Co5Pd (space group P-3m1) by PET-OMat-S (machine-learned potential) => compression modulus 178 GPa
BaMg6Al2 (space group P4/mmm), cadmium substituting for magnesium (12-fold site), 1 in 48 by DFT-PBEsol => substitutional energy -0.37 eV
AgIBr2 (space group C2/m), (100) surface, 11.0 Å film by DFT-PBEsol => ionization potential 5.51 eV
Hf2ZrSnS8 (space group C2/m), two-dimensional crystal, 1 layer by r2SCAN+D3(BJ)-ATM+SOC => formation enthalpy -1.47 eV/atom
Hf2Ni4ZnAl (space group P-3m1), (10-10) surface, 3.5 Å film by hybrid DFT (HSE06) (remark: doubtful) => N(E) within ~0.2 eV of E_F 0.639 states/eV per atom
WPt2 (space group Cmcm), (001) surface, 4.5 Å film by PET-OMat-S (machine-learned potential) => surface energy 1.81 J/m2
AgZnBi (space group C2/m), neutral silver-on-bismuth antisite defect, 24-atom cell, from the pure elements by MS-PBEl (remark: doubtful: it includes the strain energy of another functional's geometry) => formation energy E_f 0.35 eV
CsSrBi (space group P4/nmm), (101) surface, 9.6 Å film by DFT (LDA) => ionization potential 2.89 eV
TiCoSi (space group P-62m), Ag substituting for Co, 1 in 9 by r2SCAN+rVV10 (remark: doubtful: it includes the strain energy of another functional's geometry) => substitutional energy 1.70 eV
Hf3P (space group I-4), (110) surface, 15.0 Å film by DFT-PBEsol => work function Φ 3.41 eV
La2ZnIrO6 (space group P21/c), (010) surface, 5.7 Å film by r2SCAN+D3(BJ) => magnetic moment per atom 0.10 μB/atom
WPd8 (space group I4/mmm) by PET-OMAD-S (machine-learned potential) => formation enthalpy -0.15 eV/atom
Ni3In (space group P63/mmc), (0001) surface, 10.4 Å film by DFT (LDA) => computed band gap E_g 0.00 eV; vs lab value: bulk Ni3In (P63/mmc): band gap = 0 eV (a metal, no gap)
GaSe (gallium selenide) (space group Fm-3m) by DFT-PBEsol => compression modulus 67 GPa; vs lab value: GaSe (P-6m2): bulk modulus = 28.6 GPa (the Reuss average, which is a lower bound, from measured elastic constants)
PdAuIn2 (space group P4/mmm), (110) surface, 7.0 Å film by hybrid DFT (HSE06) (remark: doubtful) => work function Φ 4.48 eV
CrI3 (chromium triiodide) (space group P-31m), neutral iodine monovacancy, 24-atom cell, Cr-rich by MACE-MPA-0 (machine-learned potential) (remark: doubtful: it includes the strain energy of another functional's geometry) => formation energy E_f 0.59 eV